Computed values

| compound | space group | system | expt. | theory | remark | result |
|---|---|---|---|---|---|---|
| stannite Cu2CdSnSe4 | I-42m | Nb substituting for Cu, 1 in 8 | - | r2SCAN | - | lattice parameter along the a axis 5.886 angstrom; length of lattice vector c 11.71 angstrom; ⟨d⟩ from the doped site to its 4 NNs 2.505 angstrom; volumetric strain based on volume per atom 3.258 % |
| MoTa | No. 139 | Zr-for-Ta substitution (8-fold site), 1 in every 16 substituted | - | r2SCAN | - | lattice parameter along the a axis 4.545 angstrom; length of lattice vector c 13.01 angstrom; ⟨d⟩ from the doped site to its 8 NNs 2.856 angstrom; volumetric strain based on volume per atom 0.682 % |
| wurtz-stannite CdCu$_{2}$SiS$_{4}$ | - | Br-for-S substitution (site 2 of 3), 1 in every 16 substituted | - | HSE06 | - | lattice parameter along the a axis 7.639 angstrom; cell length b 6.511 angstrom; length of lattice vector c 6.424 angstrom; ⟨d⟩ from the doped site to its 4 NNs 2.640 angstrom; volumetric strain based on volume per atom 2.467 % |
| In$_{2}$Ti$_{8}$C$_{3}$N$_{3}$ | No. 164 | W-for-Ti substitution (next to 6 C), W doping level: 3.12% | - | r2SCAN | - | lattice parameter along the a axis 3.073 angstrom; length of lattice vector c 23.83 angstrom; ⟨d⟩ from the doped site to its 6 NNs 2.178 angstrom; volumetric strain based on volume per atom -0.117 % |
| Zr$_{3}$MgN | No. 63 | - | - | r2SCAN | - | lattice parameter along the a axis 3.320 angstrom; cell length b 12.19 angstrom; length of lattice vector c 9.239 angstrom |
| TaP | No. 109 | Br-for-P substitution, 1 in every 18 substituted | - | r2SCAN | - | lattice parameter along the a axis 3.335 angstrom; length of lattice vector c 11.40 angstrom; ⟨d⟩ from the doped site to its 6 NNs 2.618 angstrom; volumetric strain based on volume per atom 0.588 % |
| ScLa$_{3}$Mg$_{4}$ | No. 123 | Li-for-Mg substitution (9-fold site), Li doping level: 12.5% | - | r2SCAN | - | lattice parameter along the a axis 3.850 angstrom; length of lattice vector c 15.71 angstrom; ⟨d⟩ from the doped site to its 9 NNs 3.289 angstrom; volumetric strain based on volume per atom -0.591 % |
| Al$_{9}$LaCa$_{2}$ | No. 166 | Ba-for-La substitution, 1 in every 4 substituted | - | r2SCAN | - | lattice parameter along the a axis 5.687 angstrom; length of lattice vector c 26.63 angstrom; ⟨d⟩ from the doped site to its 20 NNs 3.554 angstrom; volumetric strain based on volume per atom 1.086 % |
| Sc4PtCu2Ga | R-3m | Zr substituting for Sc (14-fold site), 1 in 16 | - | r2SCAN | - | lattice parameter along the a axis 4.630 angstrom; length of lattice vector c 22.79 angstrom; ⟨d⟩ from the doped site to its 14 NNs 3.029 angstrom; volumetric strain based on volume per atom 0.264 % |
| AlSc$_{4}$YN$_{6}$ | No. 12 | - | - | r2SCAN | - | lattice parameter along the a axis 10.04 angstrom; cell length b 4.552 angstrom; length of lattice vector c 6.381 angstrom |
| La2Y2O | P4/mmm | - | - | r2SCAN | - | lattice parameter along the a axis 5.406 angstrom; length of lattice vector c 4.618 angstrom |
| PdSrPO$_{5}$ | No. 15 | - | - | r2SCAN | - | lattice parameter along the a axis 6.451 angstrom; cell length b 10.46 angstrom; length of lattice vector c 6.744 angstrom |
| RuCo7Ni4 | P3m1 | Pd substituting for Ni (site 4 of 4), 8.33% Pd | - | PBEsol | - | lattice parameter along the a axis 2.500 angstrom; length of lattice vector c 23.99 angstrom; ⟨d⟩ from the doped site to its 12 NNs 2.517 angstrom; volumetric strain based on volume per atom 1.160 % |
| CrCo7 | Fm-3m | - | - | PBEsol | doubtful | lattice parameter along the a axis 6.927 angstrom |
| CeLi$_{3}$Sb$_{2}$ | No. 164 | - | - | PBEsol | - | lattice parameter along the a axis 4.538 angstrom; length of lattice vector c 7.241 angstrom |
| Zn$_{2}$PBr | No. 115 | Se-for-Br substitution, 1 in every 8 substituted | - | r2SCAN | - | lattice parameter along the a axis 4.000 angstrom; length of lattice vector c 5.734 angstrom; ⟨d⟩ from the doped site to its 4 NNs 2.449 angstrom; volumetric strain based on volume per atom -1.258 % |
| Pt3Al | I4/mcm | Cr substituting for Al, 1 in 8 | - | r2SCAN | - | lattice parameter along the a axis 5.490 angstrom; length of lattice vector c 7.832 angstrom; ⟨d⟩ from the doped site to its 12 NNs 2.761 angstrom; volumetric strain based on volume per atom 0.008 % |
| GdAgCu4 | F-43m | Au substituting for Cu, 1 in 16 | - | PBEsol | - | lattice parameter along the a axis 7.101 angstrom; ⟨d⟩ from the doped site to its 6 NNs 2.577 angstrom; volumetric strain based on volume per atom 2.030 % |
| Be$_{4}$RbP$_{3}$ | No. 12 | - | - | PBEsol | - | lattice parameter along the a axis 6.333 angstrom; cell length b 3.658 angstrom; length of lattice vector c 11.19 angstrom; mass density 2.797 g/cm^3; mean nearest-neighbour distance 2.280 angstrom; average bond length from P to its 4 closest atoms 2.199 angstrom |
| Ga$_{2}$Ta$_{4}$C | No. 55 | - | - | r2SCAN | - | lattice parameter along the a axis 7.214 angstrom; cell length b 9.911 angstrom; length of lattice vector c 3.077 angstrom; mass density 13.21 g/cm^3; mean nearest-neighbour distance 2.322 angstrom; min. internuclear distance 2.159 angstrom |
| Ni$_{2}$Pt$_{2}$Co$_{3}$Fe$_{3}$ | No. 99 | - | - | PBEsol | - | lattice parameter along the a axis 2.776 angstrom; length of lattice vector c 15.23 angstrom |
| rock-salt PbSe | Fm-3m | V substituting for Pb, 1 in 16 | - | HSE06 | - | lattice parameter along the a axis 6.141 angstrom; ⟨d⟩ from the doped site to its 6 NNs 2.835 angstrom; volumetric strain based on volume per atom -1.695 % |
| Al$_{2}$GaInN$_{4}$ | No. 38 | As-for-N substitution (next to 2 Al and 2 Ga), 1 in every 32 substituted | - | r2SCAN | - | lattice parameter along the a axis 3.240 angstrom; cell length b 6.514 angstrom; length of lattice vector c 9.198 angstrom; ⟨d⟩ from the doped site to its 4 NNs 2.321 angstrom; volumetric strain based on volume per atom 2.282 % |
| Ti$_{2}$As | No. 157 | Hf-for-Ti substitution (11-fold site), 1 in every 18 substituted | - | r2SCAN | - | lattice parameter along the a axis 6.812 angstrom; length of lattice vector c 3.610 angstrom; ⟨d⟩ from the doped site to its 11 NNs 2.905 angstrom; volumetric strain based on volume per atom 0.955 % |
| Mg3Cd4S6Se | Cm | Bi substituting for S (site 2 of 6), 1 in 12 | - | r2SCAN | - | lattice parameter along the a axis 13.85 angstrom; cell length b 4.176 angstrom; length of lattice vector c 12.38 angstrom; ⟨d⟩ from the doped site to its 4 NNs 2.825 angstrom; volumetric strain based on volume per atom 3.365 % |
| Pb$_{2}$BaS$_{3}$ | No. 164 | P-for-S substitution (next to 3 Ba and 3 Pb), P doping level: 3.7% | - | r2SCAN | - | lattice parameter along the a axis 4.337 angstrom; length of lattice vector c 10.57 angstrom; ⟨d⟩ from the doped site to its 6 NNs 3.039 angstrom; volumetric strain based on volume per atom -0.176 % |
| InAsS$_{3}$ | - | Ti-for-As substitution in a sheet, 1 in every 4 substituted | - | r2SCAN | - | lattice parameter along the a axis 3.687 angstrom; cell length b 6.389 angstrom; separation of the outermost nuclei along the surface normal 6.361 angstrom; ⟨d⟩ from the doped site to its 3 NNs 2.463 angstrom; per-atom area change ΔA/A$_{0}$ 0.150 % |
| Al2Se2Te | I41md | - | - | r2SCAN | - | lattice parameter along the a axis 7.323 angstrom; length of lattice vector c 10.80 angstrom |
| NaGeSbO$_{5}$ | No. 15 | - | a = 6.712, b = 8.881, c = 7.211 Å (on the paper's own axes) | HSE06 | - | lattice parameter along the a axis 6.784 angstrom; cell length b 8.900 angstrom; length of lattice vector c 7.264 angstrom |
| stannite Cu2HgSiTe4 | I-42m | Pt substituting for Hg, 1 in 4 | - | r2SCAN | - | lattice parameter along the a axis 6.124 angstrom; length of lattice vector c 11.73 angstrom; ⟨d⟩ from the doped site to its 4 NNs 2.631 angstrom; volumetric strain based on volume per atom -1.852 % |
| Co | - | (0001) film, about 10 Å thick | - | PBEsol | - | lattice parameter along the a axis 2.452 angstrom; mean nearest-neighbour distance 2.401 angstrom; separation of the outermost nuclei along the surface normal 7.840 angstrom |
| Mo4As3P | Pm | - | - | r2SCAN | - | lattice parameter along the a axis 5.956 angstrom; cell length b 3.349 angstrom; length of lattice vector c 6.352 angstrom |